Computed values

formula, symmetry, method, remark, result, expt.
AgMgInSe3, C222, HSE06 hybrid DFT, -, theoretical lowest direct bandgap 1.46 eV, -
rhombohedral YOF, -, HSE06 hybrid DFT, -, theoretical lowest direct bandgap 6.64 eV, band gap 7.2 eV (powder)
β-InSe, -, HSE06+D3, -, theoretical lowest direct bandgap 1.21 eV; density 5.69 g/cm3; decomposition energy ΔEd (compound minus competing phases) 9 meV/atom, "band gap 1.34 eV (12 K, photoluminescence), density 5.55 g/cm³ (hexagonal)"
CaBi2Te4, #166, HSE06 hybrid DFT, -, theoretical lowest direct bandgap 1.42 eV, -
AuScS2, #166, HSE06 hybrid DFT, -, theoretical lowest direct bandgap 3.00 eV; theoretical Eg^SOC 1.93 eV, -
Ag3Pb2Cl7, #36, HSE06 hybrid DFT, -, theoretical lowest direct bandgap 3.68 eV, -
BaSrZr2O6, #107, HSE06 hybrid DFT, -, theoretical lowest direct bandgap 4.80 eV, -
CuMg2InSe4, #121, HSE06 hybrid DFT, -, theoretical lowest direct bandgap 1.90 eV, -
Ga2SbAs, I-42d, HSE06+D3, -, theoretical lowest direct bandgap 1.28 eV; density 5.65 g/cm3; decomposition energy ΔEd (compound minus competing phases) 17 meV/atom, "GaAs0.5Sb0.5 (alloy, F-43m): band gap 0.81 eV"
Mg2Ge3O8, #186, HSE06 hybrid DFT, -, theoretical lowest direct bandgap 4.83 eV, -
Cu2InGaS4, I-42m, HSE06 hybrid DFT, -, theoretical lowest direct bandgap 1.43 eV, -
K2MgSnTe4, #121, HSE06 hybrid DFT, -, theoretical lowest direct bandgap 1.89 eV; density 4.33 g/cm3; decomposition energy ΔEd (compound minus competing phases) -18 meV/atom, -
CaBeO2, #19, HSE06 hybrid DFT, -, theoretical lowest direct bandgap 7.19 eV, -
Lu2WO6, #136, r2SCAN meta-GGA, -, theoretical lowest direct bandgap 3.13 eV, -
BaTe3, P-421m, r2SCANh, -, theoretical lowest direct bandgap 1.65 eV; theoretical Eg^SOC 1.51 eV; density 5.96 g/cm3; decomposition energy ΔEd (compound minus competing phases) 7 meV/atom, -
CuGaTeS, #9, HSE06 hybrid DFT, -, theoretical lowest direct bandgap 1.69 eV, -
PbS2, #227, HSE06 hybrid DFT, -, theoretical lowest direct bandgap 1.10 eV, -
CuScS2, #166, HSE06 hybrid DFT, -, theoretical lowest direct bandgap 3.22 eV; density 3.26 g/cm3; decomposition energy ΔEd (compound minus competing phases) 49 meV/atom, CuScS2 (P3m1): smallest direct gap 2.3 eV (optical absorption)
Ca3PbTi4O12, #6, HSE06 hybrid DFT, -, theoretical lowest direct bandgap 2.99 eV; theoretical Eg^SOC 2.92 eV, -
Sr2ScTaO6, #14, HSE06 hybrid DFT, -, theoretical lowest direct bandgap 5.16 eV, -
Tl2BeCl4, #11, HSE06 hybrid DFT, -, theoretical lowest direct bandgap 4.62 eV; theoretical Eg^SOC 4.29 eV, -
BaZnOTe, P63mc, r2SCAN meta-GGA, -, theoretical lowest direct bandgap 2.52 eV, -
SrZnO2, #62, HSE06 hybrid DFT, -, theoretical lowest direct bandgap 3.85 eV; theoretical Eg^SOC 3.85 eV; density 5.57 g/cm3; decomposition energy ΔEd (compound minus competing phases) 0 meV/atom, "SrZnO2 (Pnma): band gap 3.95 eV (nanostructure, optical absorption edge)"
TlTbZnTe3, #63, r2SCANh, 4f levels left out, theoretical lowest direct bandgap 2.25 eV; theoretical Eg^SOC 1.95 eV, -